Simulation summary

| Formula | Space group | Case | Method | Remark | Result | expt. |
|---|---|---|---|---|---|---|
| Nb4C3N | P-6m2 | W_Nb (next to 6 C), 25% W substitution | SCAN | - | density of states within about 0.4 eV of the Fermi level 0.511 states/eV per atom | - |
| (010)-oriented Si2GeN4 surface | P21/m | slab thickness = 4.4 Å | DFT (PBEsol) | - | ionization potential 5.95 eV | - |
| TiSi | - | film, in (100) orientation,, ~7 Å thick, outermost Ti replaced by Zr | DFT (PBEsol) | - | work function 3.60 eV | - |
| (110)-oriented zinc blende ZnS surface | - | slab thickness = 3.9 Å | DFT-LDA | - | computed smallest direct gap 2.749 eV | bulk ZnS (β, F-43m): band gap = 3.54 eV (300 K) |
| ScGaN2 | R-3m | (10-10) surface, 4.5 Å film | DFT (PBEsol) | - | electron affinity 3.07 eV | - |
| Pb3ZrTi2O9 | Cm | Cl substituting for O (site 3 of 6), 1 in 18 | hybrid DFT (HSE06) | - | computed widest gap near the Fermi level 2.951 eV; computed gap between filled and empty levels 0.000 eV; net spin moment of the cell 1 μB; largest spin moment on one atom 0.272 μB | - |
| ordered MoS1.5Se0.5 | P-6m2 | Re_Mo (site 1 of 3), 1/12 substitution | PBE+D3(BJ) | - | substitution energy 1.63 eV | - |
| Nb5CN4 | I4/m | neutral O_i, 30-atom supercell | DFT (PBE) | - | density of states within about 0.4 eV of the Fermi level 0.380 states/eV per atom | - |
| C15b Laves phase Ni4MgCa | - | Cd_Mg, 1/4 substitution | DFT (PBE) | - | density of states within about 0.4 eV of the Fermi level 0.929 states/eV per atom | - |
| AlB2-type YSi2 | - | Hf_Y, 1/12 substitution | DFT (PBE) | doubtful: it includes the strain energy of another functional's geometry | substitution energy 1.32 eV | - |
| GaTe | - | neutral Ga-on-Te antisite in a sheet, 36-atom cell | DFT (PBE) | - | largest spin moment on one atom 0.103 μB | - |
| (11-20)-oriented CuTa surface | R-3m | slab thickness = 9.7 Å | DFT (PBEsol) | - | work function 3.85 eV | - |
| In2Pd5AgAu2 | Pm | - | SevenNet-l3i5 (machine-learned potential) | - | transverse speed of sound in a polycrystal 1.592 km/s; elastic Debye temperature 205.7 K | - |
| (11-20)-oriented CuPt-ordered InSb0.5As0.5 surface | - | slab thickness = 4.4 Å | DFT-LDA | - | electron affinity 3.95 eV | - |
| orthorhombic GeS | Pnma | freestanding sheet, 4 layers thick | DFT (r2SCAN) | - | electron affinity 3.53 eV | GeS (Pnma): electron affinity = 4.11 eV (photoemission ionisation energy minus band gap) |
| (11-20)-oriented BP surface | R-3m | slab thickness = 8.1 Å | hybrid DFT (HSE06) | - | electron affinity 4.80 eV | - |
| HgZnCd2SSe3 | Pm | - | DFT (PBEsol) | - | bulk modulus 56 GPa | - |
| litharge (PbO) | - | freestanding sheet, 1-layer slab | DFT-LDA | - | electron affinity 2.33 eV | - |
| M'-TaYO4 | - | P_O (4-fold site), 6.25% P substitution | DFT (PBEsol) | - | computed widest gap near the Fermi level 1.007 eV; computed gap between filled and empty levels 0.423 eV | TaYO4 (P2/c): optical gap = 5.1 eV (at an unstated temperature, from absorption and luminescence, on a powder) |
| MgLi11 | P-6m2 | - | DFT (PBEsol) | - | lattice constant a 3.040 Å; lattice constant c 30.51 Å | - |
| anti-ThCr2Si2-type BiLa2O2 | - | Lu_La, 25% Lu substitution | DFT (r2SCAN) | - | density of states within about 0.4 eV of the Fermi level 0.146 states/eV per atom | - |
| FeAs2 | Pnnm | (010) surface, 17.6 Å film | DFT-LDA | doubtful | surface energy 1.75 J/m2 | - |
| NbZr2C3 | Immm | - | LDA (VWN) | - | density of states within about 0.4 eV of the Fermi level 0.272 states/eV per atom | - |
| (111)-oriented CoSr2H6 surface | Fm-3m | slab thickness = 12.9 Å | DFT (PBE) | - | density of states within about 0.2 eV of the Fermi level 0.223 states/eV per atom | - |
| NbTiC | P3m1 | - | DFT (r2SCAN) | - | density of states within about 0.4 eV of the Fermi level 0.736 states/eV per atom | - |
| double perovskite MoZnBa2O6 | - | - | DFT (PBE) | - | formation energy -2.34 eV/atom | - |
| SnGe2N4 | P21/m | neutral V_Sn, 28 atoms per supercell, pure elements as reference | PBE+D3 | doubtful: it includes the strain energy of another functional's geometry | formation energy 6.60 eV | - |
| (100)-oriented Pb3Se2Te surface | Immm | slab thickness = 8.9 Å | PW91 | doubtful: it includes the strain energy of another functional's geometry | surface energy 0.29 J/m2 | - |
| CaCu5-type Ni5La | - | - | DFT (PBEsol) | - | lattice constant a 4.917 Å; lattice constant c 3.919 Å | a = 5.014, c = 3.983 Å (CaCu5 type) |
| Cd2AsPSe6 | R3 | freestanding sheet, 4 layers thick | rVV10 | doubtful | ionization potential 5.93 eV | - |
| WRu | R-3m | (11-20) surface, 4.1 Å film | DFT (PBE) | doubtful: it includes the strain energy of another functional's geometry | surface energy 2.72 J/m2 | - |
| ordered W0.5Mo0.5O3 | P4mm | neutral Mo_W, 32 atoms per supercell, pure elements as reference | DFT (r2SCAN) | doubtful: it includes the strain energy of another functional's geometry | formation energy 0.67 eV | - |